Calculated properties

compound & symmetry & case & measured & method & 589 nm refractive index with excitonic contributions included \\
\hline
BaZrO3 & P21/m & - & - & HSE06+BSE & 1.885 \\
Be2C3 & Pnnm & - & - & HSE06+BSE & 2.861 \\
rhombohedral CdSiO3 (cadmium metasilicate) & R-3 & - & CdSiO3 (orthorhombic): refractive index 1.739 (at 589 nm, single value listed) & G0W0+BSE & 1.970 \\
monoclinic C (carbon) & C2/m & uniaxial strain ∥ [100]: -0.5% & unstrained C (diamond, Fd-3m): refractive index 2.4 (293 K) & HSE06+BSE & 2.453 \\
monoclinic NaHSe (sodium hydrogen selenide) & P21/m & +2.25% shear, axes [001] and [010] & - & HSE06+BSE & 2.292 \\
orthorhombic HfYNO2 & I212121 & - & - & HSE06+BSE & 2.395 \\
trigonal InSnGaF6 (indium tin gallium fluoride) & P3 & - & - & HSE06+BSE & 2.085 \\
LiAlO2 & I-42d & I-42d order & LiAlO2 (phase not stated): refractive index 1.624 (at 589 nm, in the basal plane) & HSE06+BSE & 1.727 \\
monoclinic Pb2LaBiO6 (lead lanthanum bismuth oxide) & C2/m & - & - & G0W0+BSE & 2.544 \\
trigonal SrPbMgH6 (strontium lead magnesium hydride) & P3m1 & - & - & HSE06+BSE & 3.099 \\
alpha-gallium(III) oxide & R-3c & under biaxial strain of +1.2% in the (10-10) plane & Ga2O3 (R-3c): refractive index 2.01 (film, 269 nm, at 633 nm, spectroscopic ellipsometry) & HSE06+BSE & 2.020 \\
MgCu2SiS4 & Pmn21 & - & - & HSE06+BSE & 2.606 \\
cubic perovskite strontium metasilicate & - & under biaxial strain of -0.5% in the (001) plane & unstrained SrSiO3 (monoclinic): refractive index 1.599 (at 589 nm, smaller of two listed indices) & HSE06+BSE & 1.978 \\
lanthanum stannate pyrochlore & - & - & - & G0W0+BSE & 2.067 \\
monoclinic PbZrO3 (PZO) & P21/m & uniaxial strain ∥ [010]: +2.4% & unstrained PbZrO3 (Pbam): refractive index 2.18 (at 589 nm, middle principal value) & HSE06+BSE & 2.632 \\
rhombohedral Ba2KO6I & R-3 & uniaxial strain ∥ [11-20]: +1.6% & - & HSE06+BSE & 1.928 \\
3R-silver gallium oxide & - & - & - & HSE06+BSE & 2.517 \\
monoclinic NaLaZr2O6 (sodium lanthanum zirconium oxide) & C2/c & - & - & HSE06+BSE & 1.954 \\
cubic calcium metasilicate perovskite & - & under biaxial strain of -2.25% in the (001) plane & unstrained CaSiO3 (amorphous): refractive index 1.628 (at 589 nm) & HSE06+BSE & 1.940 \\
2H-CuScO2 & - & +1.2% shear, axes [1-100] and [11-20] & - & HSE06+BSE & 2.505 \\
cubic CaY2O4 (calcium yttrium oxide) & Fd-3m & - & - & HSE06+BSE & 1.978 \\
monoclinic In2Hf2O7 (indium hafnium oxide) & C2/m & with the lattice vectors of Ga2Hf2O7 & - & G0W0+BSE & 2.152 \\
orthorhombic Zn2PN3 & Cmc21 & under biaxial strain of +1% in the (001) plane & - & HSE06+BSE & 2.272 \\
hexagonal InLiO2 (indium lithium oxide) & P63/mmc & - & - & HSE06+BSE & 2.044 \\